DFT results

DFT (PBE) run on ordered PtTe0.25S0.75Se (#156) finished: calculated energy band gap = 0.00 eV
DFT (PBE) run on ordered In0.5Ga0.5AlO3 (#146) (remark: doubtful) finished: hole eff. mass (directional harmonic avg.) = 1.753 m_e
MACE-MPA-0 (machine-learned potential) run on VCo2Si6 (P-3m1) finished: V/N = 13.7 Å³ per atom
MACE-MPA-0+D3(BJ) (machine-learned potential) run on Al1 In1 O3 (#155) (remark: without LO-TO splitting) finished: top zone-centre optical mode = 672 cm^-1
DFT (PBE) run on Pb2ZrHfO6 (Pmm2), +0.8% uniaxial strain along [001] finished: CBM effective mass = 0.34 m_e
DFT-LDA run on MgGeN2 (P3m1) (remark: doubtful) finished: hole eff. mass (directional harmonic avg.) = 0.507 m_e
DFT (PBEsol) run on ZrO2 (zirconium dioxide) (#137), uniaxial [110] strain of +1% finished: lowest ω_opt(Γ) (< 0 if imaginary) = 106.3 cm^-1, average electronic part of the relative permittivity = 5.600, long-wavelength index of refraction (isotropic average) = 2.366 [expt.: ZrO2 (tetragonal, P42/nmc): refractive index = 2.05 (film, visible region, approximate); unstrained ZrO2 (tetragonal, P42/nmc): electronic permittivity = 4.9 (average over directions)]
DFT (PBE) run on Cd2 Mg1 S1 Se2 (#119) finished: lowest ω_opt(Γ) (< 0 if imaginary) = 49.43 cm^-1
r2SCAN meta-GGA run on In8TeSeS6 (Cm), -1.5% biaxial strain in the (010) plane, other dimensions held finished: hole eff. mass (directional harmonic avg.) = 0.799 m_e
DFT (PBE) run on Ba2 Cu1 Se3 (#174) finished: calculated energy band gap = 0.00 eV
r2SCAN meta-GGA run on ordered AgTa0.5Nb0.5O3 (#146) finished: cell length a = 5.528 Å, c-axis length = 13.81 Å, mass density = 7.982 g/cm^3, average distance from each atom to its closest neighbor = 2.023 Å, shortest Ta–neighbor distance in the first coordination shell = 1.921 Å, longest Ta–neighbour distance in the first coordination sphere = 2.075 Å
r2SCAN meta-GGA run on zinc-blende ZnSe (F-43m) (remark: without LO-TO splitting) finished: top zone-centre optical mode = 205 cm^-1 [expt.: highest zone-centre phonon = 205 cm⁻¹ (zinc blende, powder, 300 K, Raman scattering)]